Within PBE+D3(BJ), a sheet of InGaS2 (two layers, turned 180°, S over a hollow) (remark: doubtful) is found to have an IP of 5.67 eV. CoNiSi2Ge2 (P4/mmm) (superlattice with 2/2 periodicity) was studied in DFT-PBE, where its density of states N(E) averaged over approximately E_F ± 0.4 eV equals 0.311 states/eV per atom. Ca4AsPO (P4/mmm) (superlattice with 2/2 periodicity) was studied in DFT-PBEsol, where its formation energy per atom equals -1.74 eV atom⁻¹. Within DFT-PBE, Hg2PbGeO6 (R-3) (superlattice with 1/1 periodicity) is found to have a formation energy per atom of -0.71 eV atom⁻¹. Within LDA (VWN), Heusler TiCo2Sn is found to have a density of states N(E) averaged over approximately E_F ± 0.4 eV of 0.677 states/eV per atom, a degree of spin polarisation around E_F of -0.01 % and a max. atomic spin moment m_s of 0.917 μ_B. Experimentally, it has an ordered moment of 1.03 μB (for Co, Moment per Co). CsRbBr2 (P4/mmm) (superlattice with 1/1 periodicity) was studied in DFT-PBE, where its electron effective mass equals 0.33 m_0. CrFeCN (P-6m2) (superlattice with 3/3 periodicity) was studied in DFT-PBE, where its formation energy per atom equals 0.07 eV atom⁻¹. Within PBE+D3(BJ), a freestanding sheet of InPN2 (2L, θ = 180°, N-over-hollow registry) is found to have a density of states N(E) averaged over approximately E_F ± 0.2 eV of 0.222 states/eV per atom and an interlayer binding energy E_b of the two sheets of 0.359 J m⁻². Within DFT (LDA), hexagonal zinc telluride (P63mc) is found to have an electron effective mass of 0.07 m_0. Experiment gives ZnTe (phase not stated) an electron mass of 0.122 m_e (3.5 K, cyclotron resonance). ErAu (Cmcm) was studied in DFT-PBEsol, where its density equals 12.99 g/cc, its avg. NN distance r_NN equals 2.958 Å, its length of lattice vector a equals 3.737 Å, its unit-cell edge length b equals 10.78 Å, its c-axis lattice parameter equals 4.622 Å and its avg. distance from Er to its 7 NNs equals 3.030 Å. As measured, it has a = 3.65, b = 10.81, c = 4.58 Å (diffraction, on the paper's own axes). Within DFT-PBEsol, Cs2IBr (Pmmm) (superlattice with 3/3 periodicity) is found to have a formation energy per atom of -1.81 eV atom⁻¹. Sr2Pd4As2SbP (P4mm) (superlattice with 1/1 periodicity) was studied in MACE-MPA-0 (machine-learned potential), where its cell volume per atom equals 20.7 Å³/atom. Cd4BiAsCl2 (P3m1) (1 + 1 superlattice) was studied in PET-MAD-S 1.6 (machine-learned potential), where its formation energy per atom equals -0.41 eV atom⁻¹. Within rev-vdW-DF2, a freestanding sheet of germanium(II) selenide (GeSe) is found to have a theoretical lowest direct bandgap of 2.531 eV. TaNbW2C2N2 (Pmm2) (superlattice with 1/1 periodicity) was studied in DFT-r2SCAN, where its avg. distance from Nb to its 6 NNs equals 2.240 Å. Within r2SCAN+D3(BJ), a freestanding sheet of indium(II) sulfide (InS) (2L, θ = 180°, S-over-hollow registry) is found to have an IP of 6.34 eV. Within DFT (LDA), a freestanding sheet of VSSe (bilayer, parallel stacking, Se over S) (remark: doubtful) is found to have a WF of 5.74 eV. RbNaH2O2 (Pm) was studied in DFT-PBEsol, where its cell volume per atom equals 15.7 Å³/atom. Within DFT-r2SCAN, Hf2SeTe3 (P3m1) (remark: doubtful: it includes the strain energy of another functional's geometry) is found to have a formation energy per atom of -1.09 eV atom⁻¹. Within DFT (LDA), Sr2TiSnO6 (P4/mmm) is found to have a formation energy per atom of -3.09 eV atom⁻¹. Within PBE+D3(BJ), a freestanding sheet of InGaTe2 is found to have a formation energy per atom of -0.20 eV atom⁻¹. TaNbAsP (Cm) (superlattice with 1/1 periodicity) was studied in SevenNet-0 (machine-learned potential), where its Debye temperature from elastic wave velocities equals 338.4 K. GeSiO4 (Pmn21) was studied in DFT-PBEsol, where its cell volume per atom equals 8.6 Å³/atom. A freestanding sheet of niobium(IV) sulfide (NbS2) was studied in r2SCAN+rVV10, where its formation energy per atom equals -1.20 eV atom⁻¹.